Computed values

[LDA] MoS2, sheet, two layers, turned 180°, S over Mo: electron affinity (EA) = 4.45 eV
[B3PW91] Al₂As₃Ga₂Sb (space group P3m1, trigonal), SL with (m, n) = (2, 2): computed band-gap energy = 0.86 eV
[PBEsol] C38-type AlGeMn: density of electronic states g(E) within roughly 0.4 eV on either side of the Fermi level = 0.572 states/eV per atom, spin polarisation of the electronic states near the Fermi level = -38.93 %, largest local magnetic moment (spin contribution) = 1.798 μB; vs lab value: ordered moment 1.7 μB (Cu2Sb type, for Mn, M(I) site)
[PBEsol] NbRu₂Ti (space group P4/mmm, tetragonal): density of electronic states g(E) within roughly 0.4 eV on either side of the Fermi level = 0.730 states/eV per atom
[PBEsol] HfN₂Ta (space group P-6m2, hexagonal): density of electronic states g(E) within roughly 0.4 eV on either side of the Fermi level = 0.338 states/eV per atom
[revTPSS] CoFeNiPd (space group Pmmm, orthorhombic): magnetization M = 1.41 μ_B/atom; vs lab value: Fe0.25Co0.25Ni0.25Pd0.25 (alloy, Fm-3m): saturation moment per atom 1.458 μB (50 K, isothermal magnetization curve)
[r²SCAN+D3(BJ)-ATM] HfSeTe (space group C2/m, monoclinic) (remark: doubtful: it includes the strain energy of another functional's geometry): formation energy = -1.25 eV atom⁻¹
[LDA] SSeW (space group P-6m2, hexagonal), SL with (m, n) = (4, 4): electron effective mass m* = 0.53 m₀
[r²SCAN] AsLaRh (space group I4₁md, tetragonal): computed band-gap energy = 0.00 eV
[PET-MAD-S 1.6 (machine-learned potential)] Cu2ZnSnSe2S2 (space group P-4), 2 + 2 superlattice: Hill shear modulus = 26.81 GPa, isotropic Young's modulus in the Voigt–Reuss–Hill (VRH) scheme = 70.75 GPa
[AM05] CdNiS₂ (space group P3m1, trigonal): density of electronic states g(E) within roughly 0.4 eV on either side of the Fermi level = 0.762 states/eV per atom, spin polarisation of the electronic states near the Fermi level = -30.64 %, largest local magnetic moment (spin contribution) = 0.816 μB
[mBJ] AsI₂SSbSe (space group Pm, monoclinic), SL with (m, n) = (1, 1): electron effective mass m* = 0.35 m₀